Relaxed structures from a DFT study of Na on Dy's site in Dy2O3 (Ia-3)

They can include metastable forms and reference structures, such as a clean host or a free molecule. Learned potentials proposed many of the starting structures, and made any amorphous part.

A periodic cell (Dy31NaO48, charge -1, net moment 1 μB), relaxed in HSE06 with forces of up to 0.13 eV/Å left:
80
Lattice="0 0 -10.5989 0 10.5989 0 10.5989 0 0" pbc="T T T"
Dy 10.595 5.303 -10.592
Dy 7.958 7.617 -10.589
Dy 2.608 8.314 -10.588
Dy 7.96 2.345 -10.513
Na 0.053 10.589 -10.499
O 3.799 1.371 -9.571
O 1.487 6.643 -9.577
O 6.787 3.931 -9.549
O 8.997 9.159 -9.459
O 9.458 1.585 -9.165
O 1.046 3.796 -9.231
O 6.338 6.783 -9.23
O 4.311 9.121 -9.239
O 6.639 1.053 -9.09
O 3.926 4.257 -9.1
O 9.217 6.296 -9.118
O 1.448 9.44 -8.994
Dy 5.276 2.648 -8.284
Dy 10.579 7.982 -8.314
Dy 8.305 0.005 -7.979
Dy 2.298 5.303 -7.96
Dy 2.974 10.584 -7.971
Dy 7.607 5.299 -7.948
Dy 10.59 2.635 -7.618
Dy 5.311 7.96 -7.618
O 1.377 1.049 -6.798
O 9.22 4.252 -6.796
O 3.932 6.345 -6.811
O 6.669 9.559 -6.792
O 4.254 1.507 -6.667
O 6.34 3.799 -6.671
O 1.035 6.794 -6.684
O 9.563 9.1 -6.643
O 3.802 9.222 -6.358
O 9.111 1.371 -6.309
O 1.506 3.94 -6.339
O 6.801 6.67 -6.344
Dy 0.005 0.001 -5.305
Dy 2.646 2.308 -5.303
Dy 7.957 2.984 -5.301
Dy 5.295 5.3 -5.307
Dy 10.593 5.313 -5.318
Dy 2.633 7.612 -5.32
Dy 7.958 8.288 -5.314
Dy 5.274 10.597 -5.32
O 6.776 1.359 -4.274
O 3.807 3.929 -4.251
O 9.086 6.667 -4.261
O 1.489 9.225 -4.285
O 1.04 1.508 -3.956
O 9.558 3.819 -3.944
O 4.251 6.805 -3.942
O 6.322 9.08 -3.949
O 3.925 1.039 -3.799
O 6.663 4.246 -3.809
O 1.374 6.335 -3.815
O 9.224 9.563 -3.772
Dy 5.297 2.641 -2.993
Dy 0.019 7.954 -2.969
Dy 3.003 5.319 -2.653
Dy 8.284 5.296 -2.656
Dy 7.542 10.536 -2.71
Dy 2.273 10.588 -2.609
Dy 0.093 2.72 -2.343
Dy 5.275 7.944 -2.299
O 9.182 1.134 -1.627
O 1.39 4.312 -1.498
O 6.651 6.326 -1.513
O 3.949 9.582 -1.496
O 6.444 1.5 -1.39
O 4.261 3.789 -1.371
O 9.539 6.775 -1.378
O 1.13 9.015 -1.43
O 1.509 1.444 -1.138
O 9.113 3.889 -1.072
O 6.786 9.214 -1.069
O 3.803 6.674 -1.04
Dy 5.309 -0.001 0.001
Dy 2.631 2.97 -0.009
Dy 5.285 5.306 -0.001

A periodic cell (Dy31NaO48, charge +2), relaxed in HSE06 with forces of up to 0.33 eV/Å left:
80
Lattice="0 0 -10.5989 0 10.5989 0 10.5989 0 0" pbc="T T T"
Dy 0.001 5.263 -10.575
Dy 7.959 7.633 -10.561
Dy 7.962 2.341 -10.517
Dy 2.688 3.019 -10.524
Dy 2.819 8.211 -10.406
Na 10.586 0.057 -10.006
O 3.744 1.328 -9.62
O 6.805 3.901 -9.556
O 1.508 6.609 -9.587
O 9.003 9.165 -9.419
O 1.06 3.777 -9.218
O 6.341 6.763 -9.224
O 4.367 9.08 -9.205
O 6.616 1.021 -9.102
O 9.402 1.631 -9.098
O 3.914 4.224 -9.133
O 9.235 6.28 -9.129
O 1.49 9.383 -9.083
Dy 5.298 2.631 -8.29
Dy 10.586 7.945 -8.308
Dy 7.622 5.277 -7.954
Dy 8.283 0.005 -7.935
Dy 2.315 5.297 -7.942
Dy 2.983 10.562 -7.946
Dy 10.591 2.637 -7.588
Dy 5.349 7.918 -7.574
O 1.386 1.014 -6.802
O 9.23 4.246 -6.794
O 3.945 6.327 -6.797
O 6.686 9.538 -6.777
O 4.269 1.477 -6.697
O 6.338 3.775 -6.682
O 1.065 6.801 -6.674
O 9.602 9.095 -6.628
O 9.143 1.348 -6.256
O 1.52 3.94 -6.337
O 6.837 6.646 -6.329
O 3.802 9.214 -6.317
Dy 2.695 2.343 -5.356
Dy 0.011 5.303 -5.362
Dy 7.951 2.978 -5.321
Dy 5.316 5.281 -5.302
Dy 2.672 7.581 -5.296
Dy 7.955 8.292 -5.327
Dy 0.014 10.592 -5.298
Dy 5.333 10.597 -5.343
O 6.821 1.345 -4.256
O 3.85 3.9 -4.243
O 9.122 6.678 -4.249
O 1.529 9.177 -4.083
O 9.55 3.843 -3.969
O 1.132 1.542 -3.949
O 4.258 6.765 -3.924
O 6.335 9.091 -3.921
O 3.985 1.046 -3.811
O 6.7 4.249 -3.802
O 1.368 6.29 -3.791
O 9.239 9.528 -3.783
Dy 10.521 7.844 -3.085
Dy 5.372 2.65 -2.982
Dy 2.429 0.052 -2.8
Dy 3.021 5.258 -2.654
Dy 8.269 5.301 -2.651
Dy 7.576 10.51 -2.7
Dy 0.03 2.796 -2.458
Dy 5.273 7.915 -2.301
O 0.142 0.197 -1.575
O 9.512 0.93 -1.589
O 1.414 4.153 -1.499
O 6.681 6.339 -1.511
O 6.49 1.46 -1.389
O 4.276 3.735 -1.356
O 9.644 6.858 -1.353
O 3.745 9.492 -1.447
O 1.193 1.078 -1.083
O 9.113 3.878 -1.116
O 6.743 9.202 -1.07
O 3.821 6.62 -1.034
Dy 5.328 0.01 -0.009
Dy 5.339 5.273 -0.018

A periodic cell (Dy31NaO48, charge +4), relaxed in HSE06 with forces of up to 0.25 eV/Å left:
80
Lattice="0 0 -10.5989 0 10.5989 0 10.5989 0 0" pbc="T T T"
Na 9.929 0.063 -10.586
Dy 7.934 7.582 -10.583
Dy 2.87 8.192 -10.567
Dy 2.701 2.965 -10.535
O 3.866 1.341 -9.569
O 6.771 3.922 -9.569
O 1.495 6.771 -9.562
O 1.397 9.887 -9.639
O 8.955 9.13 -9.39
O 9.33 1.661 -9.168
O 1.06 3.794 -9.23
O 6.316 6.766 -9.235
O 4.243 9.065 -9.203
O 6.676 1.04 -9.108
O 3.895 4.234 -9.13
O 9.255 6.292 -9.096
Dy 5.309 2.67 -8.296
Dy 10.509 7.907 -8.332
Dy 7.611 5.273 -7.954
Dy 8.281 0.004 -7.908
Dy 3.043 0.051 -7.933
Dy 2.302 5.323 -7.95
Dy 10.595 2.641 -7.615
Dy 5.313 7.908 -7.592
O 1.374 0.985 -6.822
O 9.228 4.228 -6.802
O 3.916 6.333 -6.795
O 6.677 9.544 -6.812
O 4.242 1.48 -6.716
O 6.343 3.784 -6.68
O 1.026 6.82 -6.689
O 9.617 9.101 -6.643
O 1.503 3.924 -6.375
O 9.152 1.352 -6.29
O 6.815 6.651 -6.349
O 3.767 9.231 -6.344
Dy 2.661 2.333 -5.335
Dy 7.946 2.985 -5.307
Dy 0.007 5.276 -5.345
Dy 5.301 5.282 -5.313
Dy 2.652 7.592 -5.292
Dy 7.951 8.278 -5.335
Dy 0.028 10.59 -5.261
Dy 5.319 10.596 -5.344
O 6.783 1.368 -4.289
O 3.809 3.907 -4.274
O 9.118 6.675 -4.27
O 6.341 9.076 -3.974
O 1.528 9.181 -4.046
O 3.967 1.048 -3.855
O 1.135 1.485 -3.869
O 9.555 3.814 -3.94
O 4.239 6.757 -3.938
O 6.688 4.261 -3.804
O 1.35 6.293 -3.801
O 9.233 9.537 -3.801
Dy 10.512 7.843 -3.094
Dy 5.32 2.667 -3.014
Dy 2.496 0.027 -2.77
Dy 7.589 0.002 -2.699
Dy 2.972 5.229 -2.673
Dy 8.276 5.307 -2.673
Dy 10.527 2.663 -2.398
Dy 5.33 7.892 -2.37
O 9.122 1.188 -1.659
O 1.393 4.074 -1.478
O 6.687 6.331 -1.51
O 3.925 9.469 -1.516
O 6.287 1.457 -1.39
O 4.242 3.75 -1.37
O 9.658 6.883 -1.344
O 9.095 3.991 -1.064
O 3.813 6.617 -1.081
O 6.822 9.201 -1.082
O 1.556 0.928 -0.777
O 1.351 10.164 -0.436
Dy 7.894 2.38 -0.088
Dy 0.027 5.277 -0.017
Dy 5.314 5.269 -0.031
Dy 5.351 10.559 -0.018

A periodic cell (Dy31NaO48, charge +4), relaxed in HSE06 with forces of up to 0.14 eV/Å left:
80
Lattice="0 0 -10.5989 0 10.5989 0 10.5989 0 0" pbc="T T T"
Na 9.864 0.019 -10.586
Dy 7.931 7.583 -10.578
Dy 2.852 8.227 -10.566
Dy 2.72 2.962 -10.52
O 3.915 1.344 -9.578
O 6.759 3.959 -9.57
O 1.493 6.775 -9.566
O 1.358 9.924 -9.619
O 8.949 9.115 -9.369
O 9.257 1.678 -9.2
O 1.042 3.765 -9.235
O 6.318 6.777 -9.228
O 4.252 9.078 -9.215
O 6.8 1.097 -9.111
O 3.898 4.229 -9.115
O 9.26 6.273 -9.101
Dy 5.32 2.68 -8.278
Dy 10.502 7.897 -8.325
Dy 3.044 0.062 -7.947
Dy 2.298 5.318 -7.949
Dy 7.61 5.289 -7.937
Dy 8.283 10.524 -7.841
Dy 0.012 2.657 -7.571
Dy 5.298 7.898 -7.592
O 1.378 0.978 -6.818
O 9.229 4.231 -6.804
O 3.913 6.322 -6.793
O 6.661 9.528 -6.814
O 4.245 1.48 -6.724
O 6.352 3.792 -6.678
O 1.037 6.816 -6.692
O 9.617 9.072 -6.603
O 1.491 3.914 -6.367
O 3.749 9.23 -6.363
O 9.168 1.344 -6.298
O 6.81 6.658 -6.342
Dy 0.003 5.301 -5.365
Dy 5.303 10.582 -5.357
Dy 2.674 2.328 -5.34
Dy 7.949 2.972 -5.322
Dy 5.3 5.285 -5.309
Dy 2.654 7.583 -5.29
Dy 7.935 8.264 -5.325
Dy 0.025 10.582 -5.263
O 6.77 1.353 -4.316
O 3.817 3.898 -4.269
O 9.11 6.682 -4.261
O 9.568 3.826 -3.962
O 6.313 9.062 -3.983
O 1.532 9.172 -4.029
O 3.968 1.042 -3.854
O 1.144 1.485 -3.868
O 4.239 6.753 -3.932
O 6.698 4.245 -3.811
O 1.35 6.278 -3.799
O 9.245 9.559 -3.737
Dy 10.519 7.83 -3.081
Dy 5.324 2.665 -3.028
Dy 2.501 0.02 -2.765
Dy 7.504 10.53 -2.759
Dy 2.995 5.24 -2.673
Dy 8.265 5.307 -2.681
Dy 0.012 2.759 -2.454
Dy 5.324 7.885 -2.355
O 9.145 1.181 -1.737
O 1.425 4.096 -1.474
O 6.68 6.31 -1.504
O 3.947 9.504 -1.493
O 6.37 1.46 -1.411
O 4.269 3.749 -1.36
O 9.652 6.862 -1.342
O 9.129 3.939 -1.109
O 3.795 6.644 -1.071
O 6.82 9.194 -1.081
O 1.5 0.918 -0.801
O 1.31 10.149 -0.433
Dy 7.811 2.49 -0.088
Dy 0.042 5.277 -0.008
Dy 5.282 5.303 -0.013
Dy 5.39 10.555 -0.007

A periodic cell (Dy31NaO48, charge -1, net moment 1 μB), relaxed in HSE06 with forces of up to 0.12 eV/Å left:
80
Lattice="0 0 -10.5989 0 10.5989 0 10.5989 0 0" pbc="T T T"
Dy 10.597 5.289 -10.59
Dy 7.955 7.627 -10.581
Na 10.574 0.1 -10.549
Dy 2.717 8.264 -10.524
O 3.8 1.364 -9.557
O 6.795 3.915 -9.568
O 1.51 6.647 -9.565
O 9.018 9.169 -9.476
O 9.446 1.603 -9.154
O 1.05 3.798 -9.221
O 6.334 6.783 -9.224
O 4.308 9.094 -9.213
O 6.646 1.019 -9.111
O 3.939 4.258 -9.092
O 9.225 6.312 -9.106
O 1.44 9.467 -9.111
Dy 5.306 2.636 -8.307
Dy 10.588 7.99 -8.337
Dy 8.321 0.012 -7.994
Dy 2.305 5.298 -7.955
Dy 7.611 5.274 -7.967
Dy 2.97 10.588 -7.975
Dy 10.578 2.627 -7.623
Dy 5.318 7.944 -7.595
O 1.371 1.024 -6.804
O 9.223 4.244 -6.798
O 3.93 6.344 -6.794
O 6.675 9.557 -6.8
O 4.254 1.497 -6.681
O 6.342 3.784 -6.67
O 1.043 6.804 -6.675
O 9.584 9.1 -6.655
O 9.12 1.357 -6.286
O 1.512 3.929 -6.346
O 6.809 6.655 -6.348
O 3.784 9.226 -6.341
Dy 0 -0.001 -5.289
Dy 2.649 2.307 -5.322
Dy 7.962 2.981 -5.293
Dy 0.003 5.279 -5.327
Dy 5.303 5.291 -5.305
Dy 2.644 7.602 -5.299
Dy 7.944 8.302 -5.324
Dy 5.306 10.597 -5.317
O 6.786 1.369 -4.266
O 3.799 3.925 -4.265
O 9.085 6.653 -4.275
O 1.501 9.204 -4.153
O 1.054 1.507 -3.958
O 6.325 9.083 -3.953
O 9.561 3.807 -3.933
O 4.249 6.789 -3.937
O 3.933 1.048 -3.813
O 6.673 4.253 -3.799
O 1.359 6.324 -3.818
O 9.214 9.528 -3.816
Dy 5.302 2.649 -3
Dy 10.533 7.89 -3.049
Dy 7.617 0.01 -2.644
Dy 2.343 0.079 -2.634
Dy 2.988 5.293 -2.647
Dy 8.292 5.281 -2.642
Dy 0.002 2.617 -2.291
Dy 5.302 7.941 -2.315
O 9.16 1.133 -1.601
O 1.372 4.288 -1.489
O 6.668 6.331 -1.513
O 3.904 9.529 -1.49
O 6.298 1.483 -1.386
O 4.256 3.798 -1.383
O 9.563 6.816 -1.375
O 1.12 8.999 -1.415
O 1.586 1.435 -1.141
O 6.783 9.219 -1.062
O 9.098 3.951 -1.035
O 3.816 6.652 -1.048
Dy 5.311 0.005 -0.007
Dy 7.985 2.277 -0.018
Dy 2.638 2.98 -0.01
Dy 5.31 5.28 -0.007

A periodic cell (Dy31NaO48, charge +1, net moment 1 μB), relaxed in HSE06 with forces of up to 0.30 eV/Å left:
80
Lattice="0 0 -10.5989 0 10.5989 0 10.5989 0 0" pbc="T T T"
Na 10.214 0.238 -10.557
Dy 2.669 3.006 -10.565
Dy 0.009 5.275 -10.596
Dy 7.94 7.636 -10.584
Dy 2.914 8.13 -10.537
O 3.797 1.356 -9.582
O 6.79 3.922 -9.561
O 1.512 6.704 -9.556
O 1.354 9.62 -9.549
O 8.991 9.183 -9.446
O 1.059 3.82 -9.214
O 6.318 6.785 -9.237
O 4.28 9.09 -9.184
O 6.624 1.02 -9.123
O 9.368 1.67 -9.133
O 3.929 4.26 -9.118
O 9.241 6.326 -9.098
Dy 10.531 7.958 -8.371
Dy 5.313 2.646 -8.311
Dy 3.031 0.044 -7.966
Dy 8.289 0.037 -7.962
Dy 7.61 5.276 -7.96
Dy 2.304 5.309 -7.941
Dy 10.575 2.636 -7.623
Dy 5.326 7.926 -7.581
O 1.364 0.964 -6.852
O 9.223 4.25 -6.799
O 3.925 6.348 -6.787
O 6.672 9.554 -6.802
O 4.234 1.466 -6.719
O 6.343 3.774 -6.68
O 1.038 6.832 -6.688
O 9.619 9.106 -6.671
O 9.146 1.354 -6.261
O 1.509 3.928 -6.344
O 6.82 6.651 -6.346
O 3.756 9.233 -6.349
Dy 2.647 2.308 -5.335
Dy 7.958 2.98 -5.302
Dy 0.006 5.286 -5.345
Dy 5.305 5.28 -5.316
Dy 2.644 7.606 -5.282
Dy 7.958 8.305 -5.347
Dy 0.009 10.59 -5.275
Dy 5.312 10.584 -5.324
O 6.773 1.366 -4.287
O 3.811 3.894 -4.286
O 9.119 6.682 -4.261
O 4.241 6.757 -3.951
O 6.338 9.076 -3.981
O 1.509 9.187 -4.022
O 1.095 1.495 -3.936
O 9.561 3.817 -3.944
O 3.933 1.033 -3.819
O 6.684 4.261 -3.8
O 1.348 6.315 -3.8
O 9.226 9.521 -3.807
Dy 10.504 7.861 -3.06
Dy 5.317 2.648 -3.013
Dy 7.601 0.01 -2.67
Dy 2.419 0.056 -2.66
Dy 2.986 5.238 -2.685
Dy 8.292 5.291 -2.652
Dy 10.547 2.64 -2.353
Dy 5.341 7.908 -2.373
O 9.113 1.186 -1.642
O 1.38 4.187 -1.492
O 6.699 6.335 -1.514
O 3.918 9.45 -1.516
O 6.275 1.466 -1.394
O 4.254 3.769 -1.387
O 9.625 6.863 -1.345
O 1.528 1.342 -1.075
O 3.849 6.588 -1.105
O 6.79 9.213 -1.081
O 9.098 3.982 -1.047
O 1.232 9.539 -0.374
Dy 7.931 2.324 -0.038
Dy 5.347 5.252 -0.037
Dy 5.33 10.593 -0.023

A periodic cell (Dy31NaO48, charge +3, net moment 3 μB), relaxed in HSE06 with forces of up to 0.24 eV/Å left:
80
Lattice="0 0 -10.5989 0 10.5989 0 10.5989 0 0" pbc="T T T"
Dy 10.596 5.276 -10.563
Dy 7.906 2.352 -10.505
Dy 2.703 3.095 -10.543
Dy 2.834 8.204 -10.416
Na 0.251 0.236 -10.084
O 3.723 1.345 -9.643
O 1.526 6.597 -9.569
O 6.819 3.92 -9.533
O 9.008 9.252 -9.477
O 9.411 1.586 -9.153
O 1.046 3.801 -9.21
O 6.346 6.783 -9.229
O 4.362 9.099 -9.21
O 6.588 1.043 -9.096
O 3.955 4.26 -9.078
O 9.227 6.405 -9.119
O 1.498 9.38 -9.085
Dy 5.289 2.662 -8.25
Dy 0.089 7.92 -8.273
Dy 8.242 0.113 -7.869
Dy 2.329 5.281 -7.912
Dy 7.629 5.305 -7.935
Dy 2.983 10.58 -7.949
Dy 10.594 2.652 -7.6
Dy 5.319 7.923 -7.577
O 1.372 1.021 -6.807
O 9.236 4.262 -6.783
O 3.929 6.341 -6.771
O 9.549 9.122 -6.752
O 6.66 9.554 -6.79
O 4.242 1.493 -6.691
O 6.357 3.782 -6.675
O 1.06 6.806 -6.656
O 9.136 1.374 -6.265
O 1.507 3.925 -6.324
O 6.803 6.646 -6.343
O 3.778 9.225 -6.324
Dy 7.93 8.288 -5.366
Dy 5.294 0.002 -5.337
Dy 2.67 2.323 -5.324
Dy 7.951 2.991 -5.298
Dy 0.022 5.291 -5.321
Dy 5.305 5.28 -5.298
Dy 2.666 7.599 -5.269
Dy 0.02 10.581 -5.32
O 6.803 1.349 -4.273
O 9.098 6.668 -4.257
O 3.829 3.9 -4.243
O 1.477 9.181 -4.096
O 1.092 1.499 -3.895
O 9.595 3.8 -3.917
O 4.253 6.766 -3.918
O 6.309 9.082 -3.936
O 9.174 9.529 -3.907
O 3.959 1.034 -3.798
O 6.701 4.245 -3.796
O 1.348 6.326 -3.772
Dy 10.473 7.877 -3.077
Dy 5.346 2.649 -2.984
Dy 2.416 0.029 -2.745
Dy 3.013 5.28 -2.659
Dy 8.287 5.269 -2.65
Dy 7.535 10.496 -2.744
Dy 0.062 2.764 -2.39
Dy 5.269 7.902 -2.309
O 10.413 10.275 -1.771
O 9.6 0.694 -1.603
O 1.392 4.203 -1.495
O 6.693 6.326 -1.507
O 3.782 9.456 -1.453
O 6.491 1.453 -1.402
O 4.299 3.782 -1.361
O 9.607 6.813 -1.362
O 9.128 3.819 -1.092
O 6.769 9.202 -1.065
O 3.83 6.615 -1.027
O 1.77 1.228 -0.898
Dy 5.307 0.018 -0.024
Dy 5.334 5.279 0
Dy 7.902 7.566 -0.033

A periodic cell (Dy31NaO48), relaxed in DD-RSH-CAM with forces of up to 0.23 eV/Å left:
80
Lattice="0 0 -10.5989 0 10.5989 0 10.5989 0 0" pbc="T T T"
Dy 0.002 5.279 -10.575
Dy 7.933 7.637 -10.579
Dy 2.891 8.105 -10.555
O 1.252 9.497 -9.801
O 3.815 1.376 -9.572
O 6.804 3.915 -9.557
O 1.532 6.664 -9.523
O 8.969 9.182 -9.446
O 1.058 3.81 -9.201
O 6.306 6.782 -9.23
O 4.251 9.102 -9.177
O 6.635 1.024 -9.117
O 9.414 1.627 -9.145
O 3.95 4.274 -9.1
O 9.23 6.344 -9.079
Dy 10.547 7.976 -8.407
Dy 5.315 2.654 -8.311
Dy 8.303 0.03 -7.968
Dy 3.032 0.058 -7.981
Dy 7.608 5.277 -7.954
Dy 2.317 5.294 -7.924
Dy 10.573 2.632 -7.616
Dy 5.318 7.934 -7.575
O 1.36 0.952 -6.865
O 9.22 4.255 -6.79
O 3.926 6.359 -6.77
O 6.672 9.551 -6.786
O 4.228 1.455 -6.719
O 6.345 3.781 -6.668
O 1.042 6.842 -6.69
O 9.619 9.101 -6.678
O 3.756 9.246 -6.357
O 9.141 1.358 -6.261
O 1.498 3.918 -6.325
O 6.82 6.656 -6.339
Dy 2.644 2.29 -5.314
Dy 7.968 2.986 -5.283
Dy 0 5.312 -5.328
Dy 5.305 5.287 -5.304
Dy 2.627 7.63 -5.275
Dy 7.976 8.301 -5.331
Dy 0.015 10.578 -5.263
Dy 5.303 10.582 -5.302
O 6.769 1.368 -4.277
O 3.808 3.895 -4.288
O 9.136 6.702 -4.223
O 1.068 1.495 -3.961
O 4.242 6.779 -3.953
O 6.352 9.083 -3.97
O 1.494 9.204 -4.019
O 9.566 3.842 -3.94
O 3.918 1.027 -3.8
O 6.678 4.255 -3.792
O 1.352 6.352 -3.797
O 9.231 9.52 -3.794
Dy 5.3 2.638 -3.003
Dy 10.531 7.899 -2.973
Dy 7.614 0.018 -2.657
Dy 2.99 5.259 -2.684
Dy 2.358 0.08 -2.555
Dy 8.303 5.289 -2.639
Dy 5.343 7.919 -2.364
Dy 0.011 2.648 -2.312
O 9.135 1.185 -1.639
O 1.372 4.321 -1.478
O 6.693 6.339 -1.511
O 3.928 9.466 -1.492
O 6.288 1.471 -1.385
O 4.252 3.78 -1.394
O 9.572 6.819 -1.332
O 1.56 1.484 -1.144
O 3.875 6.586 -1.117
O 6.785 9.218 -1.078
O 9.107 3.966 -1.031
O 1.09 9.19 -0.647
Dy 5.321 0 -0.018
Na 10.382 0.266 -0.032
Dy 7.966 2.299 -0.029
Dy 2.632 2.999 -0.01
Dy 5.348 5.237 -0.035

A periodic cell (Dy31NaO48, charge -1, net moment 1 μB), relaxed in DD-RSH-CAM:
80
Lattice="0 0 -10.5989 0 10.5989 0 10.5989 0 0" pbc="T T T"
Dy 7.964 7.611 -10.596
Dy 2.614 8.312 -10.585
O 6.783 3.934 -9.561
O 1.498 6.639 -9.565
O 3.826 1.372 -9.541
O 9.013 9.161 -9.461
O 9.487 1.614 -9.206
O 1.038 3.771 -9.224
O 6.347 6.788 -9.223
O 4.3 9.11 -9.221
O 6.716 1.068 -9.123
O 3.931 4.251 -9.092
O 9.226 6.305 -9.116
O 1.435 9.459 -9.01
Dy 5.304 2.646 -8.291
Dy 10.597 7.974 -8.314
Dy 2.31 5.309 -7.964
Dy 7.612 5.298 -7.96
Dy 8.259 10.509 -7.96
Dy 2.981 10.577 -7.964
Dy 5.298 7.942 -7.611
Dy 0.07 2.705 -7.54
O 1.389 1.063 -6.787
O 9.238 4.263 -6.784
O 3.929 6.337 -6.804
O 6.67 9.541 -6.794
O 4.271 1.502 -6.66
O 6.356 3.801 -6.671
O 1.041 6.783 -6.675
O 9.546 9.086 -6.647
O 9.109 1.385 -6.442
O 1.514 3.935 -6.331
O 6.797 6.664 -6.346
O 3.816 9.22 -6.344
Dy 2.658 2.287 -5.279
Dy 7.958 2.983 -5.303
Dy 0.002 5.311 -5.279
Dy 5.3 5.298 -5.298
Dy 2.64 7.611 -5.314
Dy 7.951 8.278 -5.284
Dy 0.002 10.589 -5.313
Dy 5.293 10.592 -5.291
O 6.807 1.364 -4.265
O 3.796 3.931 -4.255
O 9.094 6.66 -4.259
O 1.481 9.229 -4.309
O 1.021 1.486 -3.951
O 9.556 3.793 -3.931
O 4.252 6.8 -3.935
O 6.342 9.092 -3.933
O 3.922 1.033 -3.81
O 6.672 4.241 -3.812
O 1.377 6.348 -3.809
O 9.226 9.56 -3.808
Dy 5.279 2.644 -3.009
Dy 0.016 7.963 -2.98
Dy 8.293 5.298 -2.651
Dy 2.988 5.311 -2.637
Dy 2.282 10.581 -2.61
Dy 7.627 10.597 -2.637
Dy 0.011 2.6 -2.279
Dy 5.297 7.951 -2.303
O 9.149 1.135 -1.525
O 1.375 4.275 -1.491
O 6.661 6.332 -1.507
O 1.154 8.991 -1.453
O 3.953 9.566 -1.49
O 6.288 1.489 -1.395
O 4.263 3.807 -1.379
O 9.549 6.789 -1.382
O 1.571 1.419 -1.126
O 6.798 9.222 -1.052
O 9.093 3.944 -1.045
O 3.806 6.677 -1.041
Dy 7.877 2.329 -0.107
Na 0.01 10.481 -0.077
Dy 2.644 2.96 -0.025
Dy 0.001 5.3 -0.011
Dy 5.285 5.311 0.001
Dy 5.295 10.582 0

A periodic cell (Dy31NaO48, charge -2), relaxed in DD-RSH-CAM with forces of up to 0.13 eV/Å left:
80
Lattice="0 0 -10.5989 0 10.5989 0 10.5989 0 0" pbc="T T T"
Na 0.006 0.011 -10.587
Dy 7.965 7.624 -10.588
Dy 2.607 8.313 -10.587
O 6.788 3.92 -9.564
O 1.493 6.649 -9.564
O 3.804 1.377 -9.547
O 9 9.155 -9.453
O 9.452 1.594 -9.16
O 1.053 3.804 -9.224
O 6.345 6.784 -9.228
O 4.292 9.111 -9.224
O 6.649 1.038 -9.106
O 3.937 4.26 -9.095
O 9.221 6.305 -9.114
O 1.44 9.457 -9.009
Dy 5.301 2.642 -8.297
Dy 10.584 7.992 -8.318
Dy 8.313 0.014 -7.993
Dy 2.303 5.302 -7.96
Dy 7.61 5.281 -7.965
Dy 2.973 10.585 -7.966
Dy 10.582 2.634 -7.627
Dy 5.316 7.961 -7.615
O 1.375 1.055 -6.796
O 9.222 4.252 -6.788
O 3.934 6.348 -6.805
O 6.676 9.561 -6.791
O 4.26 1.506 -6.664
O 6.348 3.796 -6.666
O 1.036 6.788 -6.681
O 9.562 9.104 -6.651
O 6.801 6.664 -6.352
O 9.108 1.377 -6.307
O 1.504 3.937 -6.341
O 3.813 9.223 -6.349
Dy 5.297 -0.001 -5.302
Dy 10.597 0.001 -5.3
Dy 2.642 2.303 -5.3
Dy 7.961 2.987 -5.281
Dy 5.298 5.298 -5.302
Dy 10.595 5.299 -5.303
Dy 2.636 7.612 -5.32
Dy 7.956 8.295 -5.305
O 6.782 1.373 -4.256
O 3.794 3.935 -4.251
O 9.09 6.66 -4.263
O 1.486 9.221 -4.298
O 1.037 1.496 -3.951
O 9.561 3.811 -3.924
O 4.249 6.801 -3.938
O 6.337 9.092 -3.94
O 3.919 1.038 -3.811
O 6.661 4.251 -3.799
O 1.372 6.345 -3.819
O 9.22 9.543 -3.808
Dy 5.282 2.637 -2.99
Dy 0.012 7.964 -2.977
Dy 7.626 0.014 -2.637
Dy 2.985 5.32 -2.639
Dy 8.294 5.294 -2.645
Dy 2.282 10.583 -2.61
Dy 0.009 2.605 -2.287
Dy 5.294 7.957 -2.307
O 9.153 1.146 -1.599
O 1.376 4.291 -1.493
O 6.66 6.338 -1.509
O 3.949 9.563 -1.496
O 6.302 1.487 -1.38
O 4.25 3.814 -1.379
O 9.542 6.793 -1.381
O 1.151 8.997 -1.45
O 1.593 1.442 -1.147
O 6.792 9.22 -1.058
O 9.104 3.95 -1.038
O 3.81 6.678 -1.039
Dy 5.3 0 -0.002
Dy 7.99 2.283 -0.02
Dy 2.633 2.975 -0.015
Dy 0 5.3 -0.003
Dy 5.299 5.298 -0.003
